1. Ba2ScBiO6 (space group R-3, no. 148), Cl at the O position (Cl_O), on 1 of 18 sublattice sites: SevenNet-l3i5+D3(BJ) (machine-learned potential) substitutional energy 1.42 eV
2. Ca2LaAg2Ge2(11-20) surface (space group R-3m, no. 166), d_slab = 4.6 Å: HSE WF 3.05 eV
3. ScPd2Cu (space group P4/mmm), Cd substituting for Pd, 1 in 16: r2SCAN+D3(BJ)-ATM substitutional energy 2.36 eV
4. Ta2NbCN2 (space group Cm), neutral C vacancy (next to 6 Ta), 36-atom cell: r2SCAN+SOC DOS near E_F (about ±0.4 eV) 0.361 states/eV per atom
5. Mg4Pt2Ga3(001) surface (space group C2/m, no. 12), d_slab = 10.9 Å: GGA-PBEsol WF 3.76 eV
6. Hf3Rh2CuGaAl2 (space group Amm2), (010) surface, 12.4 Å film: HSE (remark: doubtful: it includes the strain energy of another functional's geometry) surface energy γ 2.34 J m⁻²
7. YNiGeSi(001) surface (space group Cmcm, no. 63), d_slab = 8.0 Å: r²SCAN DOS near E_F (about ±0.2 eV) 0.467 states/eV per atom
8. CaIr2O6 (space group P-31m), (11-20) surface, 7.9 Å film: r²SCAN IP 5.86 eV
9. W2V2S7Se (space group P1, no. 1): rVV10 DOS near E_F (about ±0.4 eV) 0.282 states/eV per atom, spin polarisation of the electronic states near the Fermi level -37.52 %, largest atomic spin magnetic moment 0.775 μ_B
10. ScTiSnN (space group P63mc): GGA-PBEsol enthalpy of formation -1.32 eV per atom
11. iron vanadate (FeVO4) (space group Pnc2, no. 30): N12 (remark: not the ground state) largest atomic spin magnetic moment 3.764 μ_B; vs lab value: FeVO4 (P-1): ordered moment 4.51 μB (for Fe, the largest of three sites, along the ellipse's major axis, at 2 K, by neutron diffraction)
12. Hf2NbAg (space group P4/mmm, no. 123): HSE DOS near E_F (about ±0.2 eV) 0.773 states/eV per atom, mean carrier speed at the Fermi energy 4.778 10⁵ m/s
13. YbZn2As2 (space group P-3m1), neutral As vacancy, 30-atom cell, from the pure elements: HSE (remark: doubtful: it includes the strain energy of another functional's geometry) formation energy E_f 3.85 eV
14. TiNb2Mo (space group Fm-3m, no. 225), Sn at the Nb position (Sn_Nb), on 1 of 32 sublattice sites: r²SCAN substitutional energy -0.88 eV
15. ScZnRhO4 (space group Imma), Ru substituting for Rh, 1 in 4: GGA-PBEsol (remark: doubtful) calculated largest spacing between adjacent energy levels near the Fermi level 0.230 eV
16. chalcopyrite CuBS2, Co at the Cu position (Co_Cu), on 1 of 8 sublattice sites: TM (remark: doubtful: it includes the strain energy of another functional's geometry) substitutional energy 0.71 eV
17. Mg2Cd2S3Se (space group Cmmm, no. 65), neutral vacant Cd site (Va_Cd), 32-atom host supercell, chemical potentials taken from the elemental phases: DFT-LDA (remark: doubtful: it includes the strain energy of another functional's geometry) formation energy E_f 2.64 eV
18. Mg2Ga (space group P-62m, no. 189), Pb at the Mg position (Pb_Mg) (13-fold site), on 1 of 18 sublattice sites: DFT-LDA (remark: doubtful) DOS near E_F (about ±0.4 eV) 0.333 states/eV per atom
19. MnAgAl2 (space group P4/mmm), neutral Mn vacancy, 32-atom cell: GGA-PBEsol DOS near E_F (about ±0.4 eV) 0.441 states/eV per atom, spin polarisation of the electronic states near the Fermi level -29.95 %, net μ_spin per cell 13.39 μ_B, largest atomic spin magnetic moment 2.437 μ_B
20. BaZrP2(11-20) surface (space group R-3m, no. 166), d_slab = 3.9 Å: TM electron affinity χ 2.69 eV
21. BaCu2O2 (space group I4_1/amd, no. 141), Co at the Cu position (Co_Cu), on 1 of 12 sublattice sites: vdW-DF substitutional energy 0.62 eV
22. LaYP2 (space group R-3m): HSE (remark: doubtful: it includes the strain energy of another functional's geometry) enthalpy of formation -1.82 eV per atom
23. Sr2Ni3RuGe4 (space group C222, no. 21): MACE-MPA-0 (machine-learned potential) volume 18.7 Å3/atom
24. Pt5InBi (space group P4/mmm), Cd substituting for Bi, 1 in 4: r²SCAN unit cell dimension a 3.992 Å, c lattice constant 7.924 Å, avg. dopant–NN distance (8 neighbors) 2.781 Å, per-atom volume change ΔV/V_0 -0.737 %
25. MgCdZn2O4 (space group Pm), N substituting for O (next to 2 Cd, 1 Mg and 1 Zn), 25% N: PBEsol+U calculated largest spacing between adjacent energy levels near the Fermi level 0.319 eV, calculated HOMO-LUMO energy gap ΔE_HL 0.000 eV
26. Ti3V2N4 (space group C2/m), (001) surface, 6.2 Å film: r²SCAN DOS near E_F (about ±0.2 eV) 0.655 states/eV per atom
27. Ta5W4Ru (space group P4/mmm): SevenNet-l3i5 (machine-learned potential) volume 16.8 Å3/atom
28. MgHf2Ni4Al (space group P-3m1): r²SCAN volume 14.6 Å3/atom
29. Zr3Fe2Rh, (110) film, about 9 Å thick ({110} on the underlying cubic axes), with Co for the outermost Fe: GGA-PBEsol average nearest-neighbor distance 2.609 Å, vertical distance between the top and bottom atoms 6.901 Å, separation between a replacement atom and the closest atom in the rest of the thin film 2.466 Å
30. KBr2 (space group C2/m), (010) surface, 7.4 Å film: HSEsol IP 6.68 eV
31. Mn23C6 (space group Fm-3m, no. 225), Ti at the Mn position (Ti_Mn) (12-fold site), on 1 of 23 sublattice sites: r²SCAN (remark: doubtful) substitutional energy -0.48 eV
32. Ca4O3F2(110) surface (space group C2/m, no. 12), d_slab = 12.6 Å: DFT-LDA (remark: doubtful: it includes the strain energy of another functional's geometry) surface energy γ 1.64 J m⁻²